Simulation summary

ordered NaCl0.8Br0.2 (space group No. 166), -2.25% (0001) biaxial strain by PBEsol => energy relative to the unstrained cell 3.970 meV/atom, mean in-plane stress, positive in tension -1.059 GPa
AuCoIn (space group No. 194) by LDA => density of states within about 0.2 eV of the Fermi level 0.896 states/eV per atom, spin polarisation near the Fermi level -26.74 %, largest spin moment on one atom 0.370 μB
Ge (space group No. 139), input symmetry Immm by r2SCAN => volume 18.9 Å³ per atom [experiment: Ge (Fd-3m): volume = 22.64 Å³/atom (298 K, diffraction)]
AgCu5Sn2 (space group Pm), -1% biaxial strain in the (010) plane by PET-MAD-S 1.6 (machine-learned potential) => energy relative to the unstrained cell 1.347 meV/atom, mean in-plane stress, positive in tension -1.419 GPa
MoSSe, sheet, +6% biaxial strain in its plane by r2SCAN (remark: doubtful) => ionization potential 5.38 eV
LaYAl2O6 (space group R32) by SevenNet-l3i5 (machine-learned potential) => volume 10.8 Å³ per atom
CoNi3Si4 (space group No. 146), under uniaxial strain of +1% in the [0001] direction by LDA => density of states within about 0.2 eV of the Fermi level 0.272 states/eV per atom, energy relative to the unstrained cell 0.808 meV/atom, uniaxial stress, positive in tension 2.306 GPa
HfTiS4 (space group P-3m1), +1% biaxial strain in the (0001) plane by HSE06 => computed band gap 0.84 eV
BaHfFe2Si2 (space group No. 99), +1.6% (100) biaxial strain by PBE => lattice constant c 7.981 Å, density 6.355 g/cm³, mean distance to the nearest neighbour 2.535 Å, shortest distance from Fe to its first shell of neighbours 2.306 Å, longest distance from Fe to its first shell of neighbours 2.814 Å, strain normal to the (100) plane -0.662 %
Pb2ScTaO6 (space group No. 123) by PW91 (remark: doubtful) => hole mass (harmonic mean over directions) 0.507 m_e
Pb4GeSn3 (space group P2) by revTPSS => formation energy 0.27 eV per atom
perovskite-type GdRh3B, under uniaxial strain of -3.6% in the [001] direction by MACE-MPA-0 (machine-learned potential) => volume 14.8 Å³ per atom [experiment: unstrained GdRh3B (Pm-3m): volume = 14.64 Å³/atom (diffraction)]
ZrGeSi2O8 (space group No. 35) by HSE06@PBE => computed band gap 4.43 eV
C14 TiMn2 by r2SCAN => computed band gap 0.00 eV
Cu3Si4O12 (space group Im-3) by PBEsol => formation energy -1.87 eV per atom
Al3As2Sb (space group No. 44) by PET-OMat-S (machine-learned potential) => bulk modulus 60 GPa
ordered In0.5Sc0.25Al0.25N (space group No. 82) by LAK => computed smallest direct gap 2.586 eV
HfSi2 (space group No. 191) by PBEsol => density 8.113 g/cm³, mean distance to the nearest neighbour 2.514 Å, lattice constant a 4.033 Å, lattice constant c 3.409 Å, shortest distance from Hf to another atom 2.886 Å [experiment: HfSi2 (Cmcm): density = 8.02 g/cm³]
ordered W0.5Mo0.5O3 (space group No. 139), at 7.5 GPa by PBEsol => lattice constant a 5.319 Å, lattice constant c 15.06 Å, density 5.861 g/cm³, mean distance to the nearest neighbour 1.867 Å
zinc blende InP by HSE06 => computed smallest direct gap 1.048 eV [experiment: band gap = 1.35 eV (cubic (-43m))]
ScIn3B2N6 (space group Cm) by PBEsol => density 5.892 g/cm³, mean distance to the nearest neighbour 1.771 Å, lattice constant a 11.76 Å, lattice constant b 3.186 Å, lattice constant c 7.828 Å, β of the conventional cell 107.9 °
Ti2Sn2S7Se (space group P3m1) by PBE+D3(BJ) => volume 21.0 Å³ per atom
h-BN (space group No. 194), under uniaxial strain of +1.5% in the [1-100] direction by GFN1-xTB (tight binding) => computed smallest direct gap 3.306 eV [experiment: BN (hexagonal (layered), P63/mmc): smallest direct gap = 6.42 eV (film, 300 K, photocurrent excitation spectroscopy)]
TlAuNP (space group No. 160), at 3 GPa by PBEsol => lattice constant a 3.551 Å, lattice constant c 20.47 Å, density 9.942 g/cm³, mean distance to the nearest neighbour 2.207 Å